Simulation summary

BaCuScSe$_3$ in Cmcm
functional: r²SCAN
clamped-ion permittivity ε$_∞$ computed with the r2SCAN functional: 7.71

SrAlPO in P63mc
functional: r²SCAN
E$_f$: -2.1 eV/atom

LaBiSb$_4$ in P2$_1$/m
functional: r²SCAN
E$_f$: -0.5 eV/atom

Na$_5$AuAs$_2$ in P6$_3$/mmc
functional: r²SCAN+rVV10
V/N: 24 Å^3/atom

Be$_2$H(NH$_2$)Br$_2$ in C2
functional: r²SCAN+rVV10
E$_f$: -0.8 eV/atom

RhTe$_3$ in P2$_1$/c
functional: r²SCAN+rVV10
E$_f$: -0.3 eV/atom

Co$_2$Ge in Pnma
functional: PBE
density ρ: 9.07 g cm⁻³
ΔE vs. competing phases: 12 meV/atom
crystal binding energy relative to isolated atoms: 4.72 eV/atom
total DOS at the Fermi energy: 0.95 per eV per atom
experiment: Co2Ge (hexagonal, P63/mmc): density 8.91 g/cm³

Bi2O3 in P63mc
functional: r²SCAN+rVV10
density ρ: 10.35 g cm⁻³
ΔE vs. competing phases: 36 meV/atom
crystal binding energy relative to isolated atoms: 4.04 eV/atom
experiment: Bi2O3 (P21/c): cohesive energy 3.61 eV per atom (heats of formation); Bi2O3 (α, P21/c): density 9.2 g/cm³ (directly measured density)

Y$_2$RuZn$_3$ in R$\bar{3}$m, compare: mixture
functional: PBEsol
V$_0$ (PBEsol): 17.65 Å^3/atom
E$_f$ (PBEsol): -0.388 eV/atom

NaMgVO$_4$ in Cmcm
functional: r²SCAN
E$_f$: -2.7 eV/atom

GdBrF in R3m
functional: r²SCAN+rVV10
E$_f$: -2.8 eV/atom

LiMgP in P$\bar{4}$3m
functional: HSEsol
theoretical smallest direct band-gap energy E$_g$,dir: 2.18 eV
density ρ: 1.93 g cm⁻³
ΔE vs. competing phases: 22 meV/atom

CuFe$_3$S$_5$ in P1
functional: r²SCAN
theoretical energy gap: 0.7 eV

Ni$_8$Ga in I4/mmm
functional: PBE
E$_f$: -0.1 eV/atom

zinc-blende AlP
functional: an optimally tuned hybrid
theoretical energy gap: 2.6 eV
experiment: band gap 2.43 eV (zincblende, 300 K, indirect)

YbPt2Sb in P63/mmc
functional: PBE
V/N: 21 Å^3/atom

BaHfN$_2$ in P4/nmm
functional: PBE
V/N: 18 Å^3/atom

PbSnO$_3$ in Pnma
functional: HSE06
theoretical smallest direct band-gap energy E$_g$,dir: 3.16 eV
experiment: PbSnO3 (Fd-3m): band gap 2.8 eV (powder, UV-vis diffuse reflectance)

RbCo$_3$O$_6$ in C2/m
functional: r²SCAN+U
theoretical energy gap: 1.7 eV

BaAl2O4 in P6322
functional: PBE
theoretical energy gap: 4.0 eV
experiment: BaAl2O4 (P63): band gap 5.8 eV (approximate)

beta-Ag$_2$Te in P2$_1$/c
functional: r²SCAN+rVV10
E$_f$: -0.1 eV/atom
experiment: formation enthalpy -36 kJ/mol (monoclinic, 298 K)

CrSF in Imma
functional: PBE
net spin moment: 1.0 μB per atom

NaGd(SO4)2·H2O in P3221
functional: r²SCAN+rVV10
density ρ: 3.77 g cm⁻³
ΔE vs. competing phases: -6 meV/atom
crystal binding energy relative to isolated atoms: 4.83 eV/atom

Rb$_2$Tl$_8$S$_5$ in I422
functional: r²SCAN+rVV10
rigidity modulus: 12 GPa
Young's modulus of elasticity: 30 GPa

TmCr(BO3)2 in R-3
functional: PBE
E$_f$: -2.6 eV/atom

Sm3Y2CuBi3 in P63/mcm
functional: PBEsol
energy to promote an f electron to empty band states (Hubbard-I limit): 5.4 eV

RbCo(SO$_4$)$_2$ in P$\bar{1}$
functional: r²SCAN+U
V/N: 14 Å^3/atom

K2Al2Si3O10·2H2O in Fdd2
functional: HSE06
theoretical smallest direct band-gap energy E$_g$,dir: 6.69 eV

TiMn$_2$ in R$\bar{3}$m
functional: r²SCAN
V/N: 14 Å^3/atom
experiment: TiMn2 (P63/mmc): volume 13.38 Å³/atom (diffraction)

Li5Sn in Cmcm
functional: PBE
V/N: 18 Å^3/atom

HgNpO$_4$ in Cmmm
functional: r²SCAN
E$_f$: -2.1 eV/atom

Na$_2$WCl$_6$ in P2$_1$/c
functional: r²SCAN+U
largest local moment: 1.27 Bohr magnetons
saturation magnetization: 0.00 T
energy of the lowest non-ferromagnetic order relative to the ferromagnetic state: -1 meV per magnetic atom